Simulation summary

LDA predicts that hexagonal Fe1 Te2 Zr6 [P-62m, #189] has a density of states N(E) averaged over approximately EF ± 0.4 eV of 0.847 states/eV per atom.
GGA-PBEsol predicts that the (0001) face of rhombohedral Mo5 W2 [R-3m, #166] (12.7 Å thick film) has a surface energy of 3.4 J m⁻².
Buckingham (force field) gives the (001) face of bronze-phase titanium(IV) oxide (12.7 Å thick film) a surface energy of 1.0 J m⁻². As measured, TiO2 (rutile, P42/mnm) has a mean surface energy of 2.2 J/m² (surface enthalpy).
GGA-PBEsol gives a (0001)-oriented film of Ag1 Au2 (t_film ≈ 14 Å, surface ∥ parent {111}_cubic, outermost Au → Li) an average distance from each atom to its closest neighbor of 2.739 Å, a vertical distance between the top and bottom atoms of 11.40 Å and a distance from a substituted site to the nearest host atom in the film of 2.676 Å.
SCAN gives a sheet of 2H-MoTe2 [P63/mmc] (3 layers) a calculated energy gap of 0.9 eV. In experiments on MoTe2 (P63/mmc), the optical gap is 1.1 eV (nanostructure, 1 layer, absorption spectrum).
GGA-PBEsol predicts that the (010) face of monoclinic Hf1 N4 Nb1 Ti2 [C2/m, #12] (6.1 Å thick film) has a density of states N(E) averaged over approximately EF ± 0.2 eV of 0.515 states/eV per atom.
r2SCAN+rVV10 gives Cu incorporated on the Ni sublattice (Cu_Ni) in tetragonal B2 C1 Ni2 Th1 [I4/mmm, #139] (1 in every 10 substituted) a density of states N(E) averaged over approximately EF ± 0.4 eV of 0.481 states/eV per atom.
GGA-PBE gives a (111) film of LiZn (about 11 Å thick, with Au for the outermost Li) an electron work function of 4.4 eV.
SevenNet-0+D3(BJ) (machine-learned potential) gives pyrochlore indium pyrosilicate a maximum phonon frequency at Γ (simulation cell) of 822.4 cm^-1.
GGA-PBE gives Zr2TiWSi8 [C222] a V/N of 15 Å³/atom.
PBEsol+D3(BJ) gives a two-dimensional (2D) nanosheet of 1T-stannic selenide (3-layer stack) a conduction band minimum below the vacuum level of 5.3 eV. In experiments on SnSe2 (P-3m1), the electron affinity is 5.18 eV (n-type).
GGA-PBE gives a neutral Zr antisite on the Ta site (Zr_Ta) (site 3 of 3) in monoclinic C7 Ta5 Zr2 [C2/m, #12] (28 atoms per supercell) a density of states N(E) averaged over approximately EF ± 0.4 eV of 0.283 states/eV per atom.
GGA-PBEsol predicts that a (10-10) film of Ag (about 7 Å thick, with In for the outermost Ag) has an electron work function of 4.4 eV.
GGA-PBEsol predicts that α-GeTe [R3m] has a unit-cell edge length a of 4.161 Å, a cell length c of 10.49 Å, a ρ of 6.341 g/cm3, an average distance from each atom to its closest neighbor of 2.826 Å and an avg. distance from Te to its 6 NNs of 2.979 Å. As measured, GeTe (R3m) has a = 4.163 Å (powder X-ray diffraction) and a density of 6.14 g/cm³.
PBE+D3(BJ) gives monoclinic Ga1 Sb3 Se2 Te4 [Cm, #8] an average layer spacing d_avg of 9.672 Å.
GGA-PBEsol predicts that the (10-10) face of hexagonal titanium(II) selenide [P6_3/mmc, #194] (11.6 Å thick film) has a density of states N(E) averaged over approximately EF ± 0.2 eV of 0.921 states/eV per atom.